First-principles data

Compound & Symmetry & Case & Functional & Remark & Result & measured \\
\hline
tetragonal ordered PbZr$_{0.5}$Ti$_{0.5}$O$_3$ & P4mm & ordering with P4mm symmetry, 67% of pairs unlike & r2SCAN+rVV10 & - & atomic volume 13.6 A^3/atom & - \\
tetragonal CsO2 & I4/mmm & +2% biaxial strain in the (001) plane, other dimensions held & PBEsol & without LO-TO splitting & ω$_{max}$(Γ) 1190 cm^-1 & unstrained CsO2 (I4/mmm): highest zone-centre phonon = 1134 cm⁻¹ (powder, 295 K, Raman) \\
Li2PdO2 & Immm & on the lattice of Li2CuO2 & HSEsol & - & calculated direct band gap 3.707 eV & - \\
rhombohedral Ga$_3$ScO$_6$ & R3 & - & GFN1-xTB (tight binding) & - & B$_0$ 127 GPa & - \\
NbP & I41md & - & PBEsol & - & atomic volume 15.5 A^3/atom & - \\
orthorhombic AlCuNb$_2$ & Pmmm & +2% (001) biaxial strain, out-of-plane dimension fixed & r²SCAN & - & mean NN distance 2.753 angstrom; shortest Cu–neighbor distance in the first coordination shell 2.771 angstrom; longest Cu bond length in the first coordination shell 2.891 angstrom & - \\
WSe3 & P4/ncc & -1% biaxial strain in the (001) plane & PBE+D3(BJ) & - & strain perpendicular to the (001) plane 1.516 % & - \\
Cs3PtF5 & P4/mbm & - & PBE & - & atomic volume 24.5 A^3/atom & - \\
rhombohedral ordered Ga$_{1.5}$Al$_{0.5}$O$_3$ & R3 & ε = +3.6% along [11$\bar{2}$0], all other strain components zero & PBEsol & - & electron band mass 0.25 m0 & - \\
stannite InZn$_2$CuSe$_4$ & - & at 2 GPa & LDA & - & lowest ω$_{opt}$(Γ) (< 0 if imaginary) 60.07 cm^-1 & - \\
fct PtCo & - & - & PBEsol & - & polycrystalline longitudinal elastic wave velocity v$_l$ 5.075 km s⁻¹; transverse elastic wave velocity in the polycrystal 2.776 km s⁻¹; Θ$_D$ (elastic) 392.7 K & - \\
Pb2HfTiO6 & Pmm2 & - & TPSS & doubtful: it includes the strain energy of another functional's geometry & formation energy -2.50 eV per atom & - \\
SnGePb4 & P3m1 & at 1.5 GPa & MS2 & - & near-Fermi-level density of states (DOS, window half-width ≈ 0.2 eV) 0.205 states/eV per atom & - \\
tetragonal ordered CoSi$_{0.5}$Ge$_{0.5}$ & P4/mmm & [110] axis strained uniaxially by -2% & vdW-DF2 & - & net magnetic moment μ 0.29 μB per atom & - \\
orthorhombic AlAg & Pmmn & - & EAM (force field) & doubtful: it relaxed to a cell whose proportions differ from the given one's by over 8%; without LO-TO splitting & ω$_{max}$(Γ) 261 cm^-1 & - \\
tetragonal SnZrBa$_2$O$_6$ & P4/mmm & - & PBE & - & unit cell dimension a 5.939 angstrom; unit cell dimension c 4.231 angstrom; mass density 6.460 g/cm³; mean NN distance 2.275 angstrom; shortest Sn–neighbor distance in the first coordination shell 2.094 angstrom; longest Sn bond length in the first coordination shell 2.115 angstrom & - \\